{"formula": "scheelite gadolinium orthotantalate", "xc": "DFT-r2SCAN", "total magnetic moment per atom [μ_B/atom]": 0.00, "lab value": "GdTaO4 (C2/c): saturation moment per atom 1.147 μB (powder, saturating magnetisation at 2 K and 9 T)"}
{"formula": "Al8Ir2Fe", "sg": "#71", "xc": "DFT-r2SCAN", "total magnetic moment per atom [μ_B/atom]": 0.00}
{"formula": "Ru10FeNb5B4", "sg": "#83", "xc": "DFT-r2SCAN", "total magnetic moment per atom [μ_B/atom]": 0.00}
{"formula": "CrHfP", "sg": "#189", "xc": "DFT-r2SCAN", "total magnetic moment per atom [μ_B/atom]": 0.71}
{"formula": "ZnV12Ge3", "sg": "#47", "xc": "DFT-r2SCAN", "total magnetic moment per atom [μ_B/atom]": 0.00}
{"formula": "Ga3La10As3", "sg": "#189", "xc": "DFT-r2SCAN", "total magnetic moment per atom [μ_B/atom]": 0.05}
{"formula": "Mo3NaCs2F12", "sg": "#166", "xc": "r²SCAN+U", "total magnetic moment per atom [μ_B/atom]": 0.50}
{"formula": "Ti2I3Br3", "sg": "#189", "xc": "r²SCAN+U+rVV10", "total magnetic moment per atom [μ_B/atom]": 0.00}
{"formula": "MnCu5Zn6", "sg": "Immm", "xc": "DFT-r2SCAN", "total magnetic moment per atom [μ_B/atom]": 0.33}
{"formula": "orthorhombic europous iodide", "sg": "#61", "xc": "r²SCAN+rVV10", "total magnetic moment per atom [μ_B/atom]": 2.33}
{"formula": "MnFr3H6", "sg": "#225", "xc": "DFT-r2SCAN", "total magnetic moment per atom [μ_B/atom]": 0.40}
{"formula": "Ca2PdGa", "sg": "P21/m", "xc": "DFT-r2SCAN", "total magnetic moment per atom [μ_B/atom]": 0.08}